1. TiSiO4 (Cmmm): HSE theoretical smallest direct gap 2.678 eV
2. CaNbOsGa (F4̄3m, cubic): HSE lowest optical phonon at the zone centre (negative if imaginary) 149.3 cm⁻¹
3. BaCaPd₄Zn₄ (Cmmm, orthorhombic): WC density of states within about 0.4 eV of the Fermi level 0.381 states/eV per atom
4. NbMoSi (P6̄2m, hexagonal): PET-OMAD-S (machine-learned potential) elastic constant C44 119.4 GPa, Poisson's ratio (Hill average) 0.277, longitudinal speed of sound in a polycrystal 6.593 km/s, transverse speed of sound in a polycrystal 3.663 km/s, elastic Debye temperature 491.0 K
5. TlBiS₂ (R3̄m, rhombohedral): SCAN volume 27.0 Å³ per atom [measured: volume 26.59 Å³/atom (295 K, diffraction)]
6. MgGeO₃ (R32, rhombohedral), same cell size and shape as MgSiO₃: GGA-PBEsol theoretical band gap 3.99 eV [measured: unstrained MgGeO3 (Pbca): optical gap 5.68 eV (polycrystal, 295 K, diffuse reflectance)]
7. Fe₂Pd₄CuPt (Cmmm, orthorhombic), under 8 GPa pressure: MACE-MPA-0 (machine-learned potential) volume 13.9 Å³ per atom
8. MgLaAlPb2 (P3m1): WC volume 28.6 Å³ per atom
9. Cs₂CaI₂Cl₂ (I4/mmm, tetragonal): DFT-LDA mean electronic relative permittivity 2.783, long-wavelength refractive index (mean over directions) 1.668, birefringence (extraordinary less ordinary index) -0.062
10. ZnSiN2 (R-3m), at 4 GPa: PET-OMat-S+D3(BJ) (machine-learned potential) volume 8.4 Å³ per atom
11. In₂GaAlO₆ (P6̄m2, hexagonal): GGA-PBEsol bulk modulus 192 GPa
12. AgCd₂InS₄ (I4̄2m, tetragonal), (001) in-plane biaxial strain of -4.5%: HSE volume 24.4 Å³ per atom